Simulation summary

* GaAl2N3 (space group P4/nmm, no. 129), at 5 GPa: MGGAC computed E_g^dir 3.799 eV [experimental value: GaAl2N3 (alloy, P63mc): band gap 4.87 eV (film, optical transmittance and reflectance)]
* In2AlBAs4 (space group Amm2, no. 38), +2.25% equibiaxial strain in (001): r2SCAN frequency of the lowest Γ-point optical mode (negative values denote imaginary frequencies) 50.77 cm^-1